| compound | space group | system | lab value | functional | remark | result |
|---|---|---|---|---|---|---|
| DyFe2Co3 | P63mc | - | - | DFT-r2SCAN | 4f moments left out | net magnetic moment μ 1.71 μ_B/atom |
| GeO2 | Pa-3 | - | GeO2 (rutile, P42/mnm): band gap 4.68 eV (10 K, optical absorption) | DFT-HSE06 | - | computed bandgap 3.19 eV |
| V4CuGa3 | P-4m2 | - | - | DFT-r2SCAN | - | computed bandgap 0.00 eV |
| Sr3IrO5 | Pnnm | - | - | DFT-r2SCAN | - | average volume per atom 14.6 Å³ per atom |
| MgNi4MnO7 | C2/m | - | - | DFT-HSE06 | - | average volume per atom 9.5 Å³ per atom |
| Cd3MnFe4Ga4S16 | P-42m | - | - | DFT-r2SCAN | - | enthalpy of formation -0.72 eV/atom |
| NbC | P63/mmc | NM calculation | NbC (Fm-3m): bulk modulus 320 GPa (298 K, isothermal) | DFT-r2SCAN | - | B_0 312 GPa |
| ScNiAs | P-62m | - | - | r²SCAN+rVV10 | - | net magnetic moment μ 0.00 μ_B/atom |
| TiPtCu2 | Pmmn | - | - | DFT-r2SCAN | - | net magnetic moment μ 0.00 μ_B/atom |
| CaSb2Te4 | Pm | - | - | the learned potential PET-MAD, at its own relaxed structure and not DFT's | - | volume after relaxation with a machine learning potential 34.71 Å³ per atom; E_f (MLIP energies, MLIP-relaxed geometries) -0.560 eV/atom; ML-potential decomposition energy (negative if stable, all structures relaxed with the same potential) 106 meV atom⁻¹ |
| Hf2MnZn3 | P63/mmc | - | - | DFT-r2SCAN | - | highest magnetic moment on any atom 3.52 μB; saturation magnetization 0.17 T; magnitude of the spin polarisation P at the Fermi energy 7 %; energy of the lowest non-ferromagnetic order relative to the ferromagnetic state 165.5 meV per magnetic atom |
| MnFe3B4 | Pm | - | - | DFT-r2SCAN | - | average volume per atom 8.2 Å³ per atom |
| VS2 | I-4m2 | - | - | r²SCAN+rVV10 | - | net magnetic moment μ 0.33 μ_B/atom |
| Li2FeF4 | Cmcm | - | - | r²SCAN+U | - | B_0 77 GPa |
| MgMn4Ge3 | P4/nmm | - | - | DFT-r2SCAN | - | average volume per atom 16.5 Å³ per atom |
| NbMnP | Pnma | double counting: fixed, bands: r2scan, kelvin: 600 | - | r²SCAN+DMFT at 600 K with a fixed double counting, paramagnetic | - | E_g (DMFT, paramagnetic) 0.0 eV; largest screened local moment along one axis from paramagnetic DMFT 1.21 μB; largest single-axis instantaneous local moment from dynamical mean-field theory 2.21 μB |